Compound	Symmetry	System	measured	Theory	Result
EuGa3Al	I4mm	ε_[001] = +2.4%, uniaxial	-	DFT-PBE	strain averaged over the two transverse directions -0.731 %
ordered GaTe0.5Se0.5	P3m1	(0001) in-plane biaxial strain of -2.4%	GaTe0.5Se0.5 (alloy, monoclinic, C2/m): band gap 1.8 eV (nanostructure, photoluminescence)	HSE06@PBE	calculated minimum vertical band gap 1.222 eV
ordered GaP0.25Sb0.5As0.25	Pm	-	-	DFT-PBEsol	volume 25 Å^3/atom
Tl2SeBr6	Fm-3m	-	-	DFT-r2SCAN	formation enthalpy -0.7 eV atom⁻¹